{"compound": "Ag₅Mn", "space_group": "Amm2, No. 38", "method": "DFT (PBEsol)", "remark": "not the ground state", "density [g/cm³]": 10.05, "mean distance to the nearest neighbour [Å]": 2.814, "lattice constant a [Å]": 4.670, "lattice constant b [Å]": 2.859, "lattice constant c [Å]": 14.71, "mean distance from the Ag site to its 12 nearest neighbours [Å]": 2.853}
{"compound": "AuFe₂MoN", "space_group": "P4/mmm, No. 123", "method": "DFT (PBEsol)", "density [g/cm³]": 11.41, "mean distance to the nearest neighbour [Å]": 2.120, "lattice constant a [Å]": 3.892, "lattice constant c [Å]": 4.020, "mean distance from the Mo site to its 2 nearest neighbours [Å]": 2.010}
{"compound": "Hg₂Mg₃S₄Se₂Zn", "space_group": "P1, No. 1", "method": "DFT (PBEsol)", "density [g/cm³]": 4.774, "mean distance to the nearest neighbour [Å]": 2.431, "lattice constant a [Å]": 6.645, "lattice constant b [Å]": 7.055, "lattice constant c [Å]": 7.066, "mean distance from the Hg site to its 4 nearest neighbours [Å]": 2.609}
{"compound": "Ce2PdPt5Al4", "space_group": "Cmmm", "method": "DFT (PBEsol)", "density [g/cm³]": 11.63, "mean distance to the nearest neighbour [Å]": 2.652, "lattice constant a [Å]": 5.520, "lattice constant b [Å]": 9.557, "lattice constant c [Å]": 7.956, "mean distance from the Ce site to its 20 nearest neighbours [Å]": 3.395}
{"compound": "PbS₃Se₂Zn₄", "space_group": "I4̄m2, No. 119", "method": "DFT (PBEsol)", "density [g/cm³]": 5.251, "mean distance to the nearest neighbour [Å]": 2.417, "lattice constant a [Å]": 3.931, "lattice constant c [Å]": 29.58, "mean distance from the Pb site to its 4 nearest neighbours [Å]": 2.899}
{"compound": "Au₆Pt₅", "space_group": "Immm, No. 71", "method": "r2SCAN meta-GGA", "density [g/cm³]": 18.84, "mean distance to the nearest neighbour [Å]": 2.759, "lattice constant a [Å]": 4.053, "lattice constant b [Å]": 7.918, "mean distance from the Pt site to its first shell of neighbours [Å]": 2.828}
{"compound": "CsInTe₂", "space_group": "Ama2, No. 40", "method": "HSE06 hybrid DFT", "density [g/cm³]": 3.982, "mean distance to the nearest neighbour [Å]": 3.080, "lattice constant a [Å]": 7.209, "lattice constant b [Å]": 14.42, "mean distance from the In site to its 4 nearest neighbours [Å]": 2.804}
{"compound": "KSmS2", "space_group": "R-3m", "method": "DFT (PBEsol)", "density [g/cm³]": 4.003, "mean distance to the nearest neighbour [Å]": 2.888, "lattice constant a [Å]": 4.109, "lattice constant c [Å]": 21.58, "mean distance from the S site to its 6 nearest neighbours [Å]": 2.989, "observed": "a = 4.117, c = 21.888 Å (293 K, diffraction)"}
{"compound": "ZrCo2Al", "space_group": "Pm-3m", "method": "DFT (PBEsol)", "density [g/cm³]": 7.236, "mean distance to the nearest neighbour [Å]": 2.554, "lattice constant a [Å]": 6.006}
{"compound": "AlBa₇Bi₂O₂", "space_group": "I4/mmm, No. 139", "method": "r2SCAN meta-GGA", "density [g/cm³]": 5.599, "mean distance to the nearest neighbour [Å]": 3.000, "lattice constant a [Å]": 5.367, "lattice constant c [Å]": 29.62, "mean distance from the Al site to its 12 nearest neighbours [Å]": 3.856}
{"compound": "C₄OSn₅", "space_group": "Immm, No. 71", "method": "r2SCAN meta-GGA", "density [g/cm³]": 7.877, "mean distance to the nearest neighbour [Å]": 2.340, "lattice constant a [Å]": 3.423, "lattice constant b [Å]": 4.710, "lattice constant c [Å]": 17.20, "mean distance from the Sn site to its 6 nearest neighbours [Å]": 2.405}
{"compound": "Ag₂Ta", "space_group": "Immm, No. 71", "method": "r2SCAN meta-GGA", "density [g/cm³]": 12.87, "mean distance to the nearest neighbour [Å]": 2.760, "lattice constant a [Å]": 2.760, "lattice constant b [Å]": 4.378, "lattice constant c [Å]": 8.473, "mean distance from the Ag site to its 12 nearest neighbours [Å]": 2.896}
{"compound": "Au₃Ta₂", "space_group": "I4/mmm, No. 139", "method": "r2SCAN meta-GGA", "density [g/cm³]": 18.18, "mean distance to the nearest neighbour [Å]": 2.873, "lattice constant a [Å]": 2.910, "lattice constant c [Å]": 20.55, "mean distance from the Ta site to its 12 nearest neighbours [Å]": 2.894}
{"compound": "AlAsNa", "space_group": "C2/m, No. 12", "method": "r2SCAN meta-GGA", "density [g/cm³]": 3.141, "mean distance to the nearest neighbour [Å]": 2.635, "lattice constant a [Å]": 10.07, "lattice constant b [Å]": 3.901, "lattice constant c [Å]": 7.662, "β of the conventional cell [°]": 118.7}
{"compound": "Pt₃RuSi₄Sr₂", "space_group": "P4̄m2, No. 115", "method": "r2SCAN meta-GGA", "density [g/cm³]": 8.961, "mean distance to the nearest neighbour [Å]": 2.606, "lattice constant a [Å]": 4.215, "lattice constant c [Å]": 10.16, "mean distance from the Ru site to its 4 nearest neighbours [Å]": 2.449}
{"compound": "C₂N₂O", "space_group": "Pbca, No. 61", "method": "r2SCAN+D3(BJ)", "density [g/cm³]": 1.559, "mean distance to the nearest neighbour [Å]": 1.183, "lattice constant a [Å]": 6.563, "lattice constant b [Å]": 12.15, "lattice constant c [Å]": 7.267, "mean distance from the O site to its 2 nearest neighbours [Å]": 1.302}
{"compound": "Co₃Ge₂Pt", "space_group": "P6̄m2, No. 187", "method": "r2SCAN meta-GGA", "density [g/cm³]": 11.09, "mean distance to the nearest neighbour [Å]": 2.400, "lattice constant a [Å]": 4.162, "lattice constant c [Å]": 5.164, "mean distance from the Co site to its first shell of neighbours [Å]": 2.674}
{"compound": "O₈PbSrW₂", "space_group": "I4̄, No. 82", "method": "HSE06 hybrid DFT", "density [g/cm³]": 7.246, "mean distance to the nearest neighbour [Å]": 1.923, "lattice constant a [Å]": 5.482, "lattice constant c [Å]": 12.06, "mean distance from the Pb site to its 8 nearest neighbours [Å]": 2.641}
{"compound": "AgAlY", "space_group": "P6̄m2, No. 187", "method": "r2SCAN meta-GGA", "density [g/cm³]": 5.737, "mean distance to the nearest neighbour [Å]": 2.828, "lattice constant a [Å]": 4.618, "lattice constant c [Å]": 7.013, "shortest distance from Ag to another atom [Å]": 2.674}
{"compound": "CoO₇S₂", "space_group": "P1̄, No. 2", "method": "DFT (PBEsol)", "density [g/cm³]": 2.971, "mean distance to the nearest neighbour [Å]": 1.529, "lattice constant a [Å]": 4.847, "lattice constant b [Å]": 6.955, "lattice constant c [Å]": 8.186, "mean distance from the Co site to its 6 nearest neighbours [Å]": 2.046}
{"compound": "AsKSn", "space_group": "P6₃mc, No. 186", "method": "r2SCAN meta-GGA", "density [g/cm³]": 4.066, "mean distance to the nearest neighbour [Å]": 2.921, "lattice constant a [Å]": 4.142, "lattice constant c [Å]": 12.80, "mean distance from the As site to its 3 nearest neighbours [Å]": 2.730, "observed": "a = 4.1, c = 12.824 Å (298 K, powder XRD)"}
{"compound": "CdZr3Se", "space_group": "Cmcm", "method": "r2SCAN meta-GGA", "density [g/cm³]": 6.918, "mean distance to the nearest neighbour [Å]": 2.698, "lattice constant a [Å]": 3.489, "lattice constant b [Å]": 12.92, "lattice constant c [Å]": 9.905, "mean distance from the Se site to its 6 nearest neighbours [Å]": 2.654}
{"compound": "Ag₂O₅Ru", "space_group": "I4mm, No. 107", "method": "r2SCAN+D3(BJ)", "density [g/cm³]": 5.639, "mean distance to the nearest neighbour [Å]": 1.892, "lattice constant a [Å]": 6.006, "lattice constant c [Å]": 6.480, "mean distance from the Ag site to its 4 nearest neighbours [Å]": 2.158}
{"compound": "MnNiTe", "space_group": "R3m, No. 160", "method": "DFT (PBEsol)", "density [g/cm³]": 7.822, "mean distance to the nearest neighbour [Å]": 2.543, "lattice constant a [Å]": 4.157, "lattice constant c [Å]": 10.27, "mean distance from the Ni site to its 8 nearest neighbours [Å]": 2.553}